Calculated properties

When BaSnGe3O9 (P-6c2) is measured, the volume is 15.04 Å³/atom (diffraction). Within r2SCAN, BaSnGe₃O₉ (space group #188) is found to have a volume of 15.3 Å³/atom.
NaAl₂Ge (space group #63) was studied in r2SCAN, where its density equals 3.15 g/cm³, its energy above competing phases equals 88 meV/atom, its cohesive energy equals 3.14 eV/atom and its states at Fermi level equals 0.22 per eV per atom.